Ga₃AlO₆ (No. 8); HSE06@PBE; theoretical band gap 4.2 eV; vs measured: Al0.5Ga1.5O3 (alloy, monoclinic beta, C2/m): band gap 5.15 eV (film, XPS energy loss onset)
nitratine (nitrate of soda); DFT (LDA); lowest optical phonon at the zone centre (negative if imaginary) 23.65 cm⁻¹
La₂CoZrO₆ (No. 123), in the La₂CoTiO₆ lattice; DFT-PBEsol; density of states within about 0.2 eV of the Fermi level 0.171 states/eV per atom; spin polarisation near the Fermi level -16.48 %; largest spin moment on one atom 0.262 μB
rock-salt indium(III) nitride; DFT-PBE; shear modulus (Hill average) 95.98 GPa; Young's modulus (Hill average) 240.3 GPa; energy relative to the wurtzite structure 221.2 meV/atom; Poisson's ratio (Hill average) 0.252; longitudinal speed of sound in a polycrystal 5.920 km/s; transverse speed of sound in a polycrystal 3.409 km/s
Ba₂EuBr₆ (No. 136); PBE+U; energy of formation -2.5 eV/atom
LuNi₄Sn (No. 216), biaxial ε∥ = +1%, (001) plane; MACE-MPA-0 (machine-learned potential); volume 14 Å³/atom; vs measured: unstrained LuNi4Sn (F-43m): volume 14.18 Å³/atom (diffraction)
La₂Mn₃FeSi₄ (No. 115); DFT-PBE; volume 17 Å³/atom
TaMoC2 (R-3m), at 9 GPa; CHGNet 0.3.0 (machine-learned potential); volume 11 Å³/atom
rock-salt tin(II) selenide; DFT (r2SCAN); longitudinal speed of sound in a polycrystal 4.011 km/s; transverse speed of sound in a polycrystal 2.315 km/s; elastic Debye temperature 254.4 K; vs measured: SnSe (Pnma): transverse speed of sound 1250 m/s, or 1.25 km/s (ultrasonic pulse echo), Debye temperature 189 K (polycrystal, calorimetric, T^3 term of the low-temperature heat capacity); SnSe (α, Pnma): longitudinal speed of sound 2717 m/s
tin monotelluride (No. 62); DFT-PBE (remark: doubtful: it includes the strain energy of another functional's geometry); energy relative to the Cmcm structure -4.66 meV/atom
willemite-II trisilicon tetranitride (No. 220), [111] axis strained uniaxially by +2.4%; MACE-MPA-0 (machine-learned potential); volume 10 Å³/atom; vs measured: unstrained Si3N4 (P63/m): volume 10.40 Å³/atom (295 K, diffraction)
HfZrN₂F₂ (No. 115); DFT-PBEsol; static permittivity 31
Ru3PtPdNi (Pmm2); DFT-PBE; volume 14 Å³/atom
MnRuCo₂Pb₂ (No. 164); DFT-PBEsol; density of states within about 0.2 eV of the Fermi level 0.565 states/eV per atom; spin polarisation near the Fermi level 22.76 %; largest spin moment on one atom 3.490 μB
GaAl₃P₂Sb₂ (No. 115), biaxial ε∥ = +2%, (001) plane; r2SCAN+D3(BJ); mean electron mass 0.32 m_e
Hf₃ZrO₈ (No. 38), biaxial ε∥ = +1.5%, (001) plane; DFT-PBE; longest distance from Hf to its first shell of neighbours 2.080 Å; strain normal to the (001) plane -0.555 %
LaSH (No. 129); PBE+D3; elastic constant C44 46.98 GPa; Poisson's ratio (Hill average) 0.265; longitudinal speed of sound in a polycrystal 4.950 km/s; transverse speed of sound in a polycrystal 2.798 km/s; elastic Debye temperature 355.5 K
CuGaO2 (P3m1), +1% biaxial strain in the (0001) plane, other dimensions held; DFT (LDA); density of states within about 0.4 eV of the Fermi level 0.427 states/eV per atom; largest spin moment on one atom 0.000 μB
Cd2STe (P3m1), -0.75% biaxial strain in the (0001) plane; DFT-PBEsol; lowest optical phonon at the zone centre (negative if imaginary) 29.03 cm⁻¹
WMoS₄ (No. 51), at 2 GPa; PBE+D3(BJ); mean electron mass 0.57 m_e
zinc telluride; DFT-PBE (remark: doubtful); mean electronic relative permittivity 9.125; long-wavelength refractive index (mean over directions) 3.021; vs measured: electronic permittivity 7.28, refractive index 3.06 (cubic, point group -43m, single crystal, at 589 nm)
BiNbTe₅ (No. 6); DFT (LDA) (remark: doubtful); hole mass (harmonic mean over directions) 0.416 m_e
SnGeSSe (No. 26), [001] axis strained uniaxially by +1%; rev-vdW-DF2; volume 24 Å³/atom
zinc tin trioxide (No. 155); HSE06+D3(BJ); theoretical band gap 2.9 eV; vs measured: ZnSnO3 (phase not stated): band gap 3.5 eV (1e+20 carriers per cm³)